nickel diselenite (NiSe<sub>2</sub>O<sub>5</sub>) [C2/c, no. 15]
functional: r2SCAN+rVV10
computed widest gap near the Fermi level: 2.791 eV
computed gap between filled and empty levels: 2.791 eV

gallium(III) selenide (Ga<sub>2</sub>Se<sub>3</sub>) [I4<sub>1</sub>md, no. 109], antimony incorporated on the selenium sublattice (Sb<sub>Se</sub>) (3-fold site), 1 out of 24
functional: PBEsol+D3
computed widest gap near the Fermi level: 1.011 eV
computed gap between filled and empty levels: 0.000 eV
measured: undoped Ga2Se3 (β, Cc): band gap = 1.98 eV (300 K, indirect, optical absorption)

RuFeP<sub>4</sub> [P2/m, no. 10]
functional: LDA
computed widest gap near the Fermi level: 0.222 eV
computed gap between filled and empty levels: 0.222 eV

barium nickel trioxide (BaNiO₃) [#186], Zn incorporated on the Ni sublattice (Zn(Ni)), 1 out of 6
functional: r²SCAN
computed widest gap near the Fermi level: 1.538 eV
computed gap between filled and empty levels: 0.000 eV

BeInAlSe<sub>4</sub> [I-4, no. 82], silicon incorporated on the indium sublattice (Si<sub>In</sub>), 1 out of 8
functional: PBEsol
computed widest gap near the Fermi level: 1.399 eV
computed gap between filled and empty levels: 0.000 eV

AgAlS2 [R-3m], Cu substituting for Ag, 14.3% Cu
functional: LDA
computed widest gap near the Fermi level: 1.596 eV
computed gap between filled and empty levels: 1.596 eV
measured: undoped AgAlS2 (I-42d): band gap = 3.13 eV (single crystal, room-temperature gap)

Fr<sub>3</sub>K<sub>2</sub>AgSb<sub>2</sub> [R-3m, no. 166], tin incorporated on the antimony sublattice (Sn<sub>Sb</sub>), 1 out of 8
functional: DD-r2SCANH
remark: doubtful
computed widest gap near the Fermi level: 0.745 eV
computed gap between filled and empty levels: 0.745 eV

Ba5Hf4S13 [I4/mmm], Ca substituting for Ba (site 2 of 3), 1 in 10
functional: HSE06
computed widest gap near the Fermi level: 1.395 eV
computed gap between filled and empty levels: 1.395 eV

ordered BaSe<sub>0.5</sub>Te<sub>0.5</sub> [P4/mmm, no. 123], neutral missing barium atom (v<sub>Ba</sub>) (next to 4 Se and 2 Te), 32 atoms per supercell
functional: optB86b-vdW
remark: doubtful: the moment doesn't fit the electron count, so bands are partly filled on this k-mesh
computed widest gap near the Fermi level: 1.818 eV
computed gap between filled and empty levels: 0.000 eV

orthorhombic strontium zirconate [Pnma, no. 62], lutetium incorporated on the strontium sublattice (Lu<sub>Sr</sub>), 1 out of 8
functional: HSE06
computed widest gap near the Fermi level: 5.463 eV
computed gap between filled and empty levels: 0.000 eV

ordered Rb<sub>0.8</sub>K<sub>0.2</sub>I [Immm, no. 71], neutral potassium self-interstitial (K<sub>i</sub>), 30 atoms per supercell
functional: HSE06
computed widest gap near the Fermi level: 4.648 eV
computed gap between filled and empty levels: 0.000 eV

ordered Rb<sub>0.5</sub>K<sub>1.5</sub>AuP [Pm, no. 6]
functional: r2SCAN+D3(BJ)
computed widest gap near the Fermi level: 1.112 eV
computed gap between filled and empty levels: 1.112 eV

In<sub>2</sub>GaPAs<sub>2</sub> [P3m1, no. 156]
functional: HSE06
computed widest gap near the Fermi level: 0.501 eV
computed gap between filled and empty levels: 0.501 eV

Cu<sub>2</sub>CdSnSeTe<sub>3</sub> [Cm, no. 8]
functional: HSE06
remark: doubtful
computed widest gap near the Fermi level: 0.665 eV

ScAgH<sub>4</sub>Cr<sub>2</sub>O<sub>10</sub> [P-1, no. 2], neutral missing oxygen atom (v<sub>O</sub>) (site 3 of 5), 36 atoms per supercell
functional: r²SCAN
computed widest gap near the Fermi level: 0.725 eV
computed gap between filled and empty levels: 0.452 eV

chalcopyrite zinc silicon phosphide, bismuth incorporated on the silicon sublattice (Bi<sub>Si</sub>), 1 out of 8
functional: DD-RSH-CAM
computed widest gap near the Fermi level: 0.615 eV
computed gap between filled and empty levels: 0.000 eV
measured: ZnSiP2 (chalcopyrite, I-42d): band gap = 2.1 eV (earlier experiments on single crystals)